Relaxed structures from a DFT study of γ-InSe (R3m) with As on 3.12% of the Se sites (5.3×10²⁰ cm⁻³); bulk layered crystal, periodic array of neutral dopants, site beside 3 In (in its layer's lower half, along z), at the undoped r2SCAN+rVV10 lattice

They can include metastable forms, forms that only their symmetry keeps from distorting, and reference structures, such as a clean host or a free molecule. Many lattices were held, and may come from another functional.

A doped cell (1 As, 32 In and 31 Se atoms), relaxed in r2SCAN+rVV10 on the undoped crystal's lattice:
64
Lattice="-8.0384 4.641 8.4174 -8.0384 -4.641 -8.4174 0 -9.2819 8.4174" pbc="T T T"
In -8.044 -4.644 -5.667
Se -8.041 -11.601 -1.301
Se -10.064 -8.115 -1.269
Se -6.029 -8.122 -1.314
Se -12.059 -4.658 -1.269
Se -8.037 -4.64 -1.306
Se -4.021 -4.64 -1.306
Se -14.067 -1.163 -1.301
Se -10.048 -1.16 -1.314
Se -6.029 -1.162 -1.306
Se -2.01 -1.16 -1.314
In -8.034 -6.961 -0.038
In -10.045 -3.477 -0.038
In -6.029 -3.481 -0.036
In -12.044 -6.954 0.069
In -8.031 -6.954 2.749
In -4.027 -6.954 2.749
In -10.038 -3.478 2.749
In -2.02 -3.478 2.749
In -8.036 -0.01 2.749
In -4.021 -0.01 2.749
In -10.053 -10.439 2.776
In -6.029 -10.436 2.75
In -14.067 -3.487 2.776
In -6.029 -3.481 2.756
In -12.052 -0.003 2.75
In -12.132 -7.004 2.88
Se -8.029 -11.608 4.015
Se -10.005 -8.12 4.031
Se -6.029 -8.12 4.021
Se -12.034 -4.605 4.031
Se -8.033 -4.638 4.027
Se -4.024 -4.638 4.027
Se -10.047 -1.161 4.021
Se -6.029 -1.166 4.027
Se -2.011 -1.161 4.021
Se -14.067 -1.15 4.015
Se -12.055 -6.96 7.116
Se -8.024 -6.951 7.148
Se -4.033 -6.951 7.148
Se -10.032 -3.474 7.148
Se -8.036 -0.017 7.148
Se -6.029 -3.481 7.226
In -12.053 -9.284 8.377
In -8.04 -9.286 8.379
In -4.017 -9.286 8.379
In -14.067 -5.796 8.377
In -10.047 -5.8 8.4
In -2.011 -5.8 8.4
In -12.062 -2.32 8.379
In -10.051 1.164 8.379
In -6.029 1.159 8.4
In -6.029 -5.816 8.487
In -8.051 -2.313 8.487
In -10.043 -5.798 11.194
In -6.029 -5.715 11.298
In -7.964 -2.363 11.298
Se -12.067 -6.967 12.433
Se -8.058 -7 12.448
Se -3.999 -7 12.448
Se -10.091 -3.479 12.449
Se -8.061 0.036 12.449
As -6.029 -3.481 12.618
In -8.043 -4.643 16.794

A doped cell (1 As, 32 In and 31 Se atoms), relaxed in r2SCAN+rVV10 on the undoped crystal's lattice:
64
Lattice="-8.0384 4.641 8.4174 -8.0384 -4.641 -8.4174 0 -9.2819 8.4174" pbc="T T T"
In -8.041 -4.645 -5.667
Se -8.08 -11.604 -1.287
Se -10.05 -8.122 -1.266
Se -6.049 -8.088 -1.287
Se -12.056 -4.648 -1.266
Se -8.041 -4.646 -1.28
Se -4.017 -4.633 -1.298
Se -14.087 -1.202 -1.287
Se -10.025 -1.202 -1.286
Se -6.017 -1.169 -1.297
Se -2.019 -1.169 -1.298
In -8.041 -6.958 -0.002
In -10.043 -3.491 0
In -6.027 -3.484 -0.026
In -6.043 -10.436 2.671
In -12.057 -0.021 2.667
In -10.05 -10.446 2.787
In -12.058 -6.965 2.789
In -8.038 -6.962 2.786
In -4.018 -6.96 2.752
In -14.071 -3.485 2.787
In -10.044 -3.486 2.788
In -6.028 -3.482 2.765
In -2.01 -3.482 2.766
In -8.036 -0.004 2.754
In -4.019 -0.002 2.766
Se -8.02 -11.603 4.012
Se -6.021 -8.141 4.012
Se -4.019 -4.643 4.034
Se -6.029 -1.162 4.034
Se -2.008 -1.161 4.033
Se -14.056 -1.148 4.011
Se -10.06 -1.148 4.013
Se -10.049 -8.123 4.059
Se -12.058 -4.646 4.059
Se -8.03 -4.64 4.053
As -12.055 -6.962 6.958
Se -7.994 -6.964 7.131
Se -4.018 -6.959 7.137
Se -10.024 -3.448 7.131
Se -8.033 -0.006 7.137
Se -6.023 -3.482 7.152
In -12.057 -9.196 8.273
In -13.991 -5.847 8.277
In -10.12 -5.847 8.279
In -8.034 -9.287 8.379
In -4.018 -9.284 8.392
In -6.02 -5.804 8.417
In -2.016 -5.804 8.416
In -12.056 -2.319 8.379
In -8.032 -2.317 8.415
In -4.017 -2.323 8.416
In -6.03 1.149 8.416
In -10.046 1.157 8.392
In -10.034 -5.797 11.09
In -6.027 -5.805 11.205
In -8.04 -2.32 11.204
Se -12.058 -6.966 12.346
Se -8.057 -6.962 12.432
Se -10.056 -3.501 12.43
Se -4.019 -6.971 12.47
Se -6.028 -3.482 12.476
Se -8.046 0.001 12.47
In -8.041 -4.646 16.794
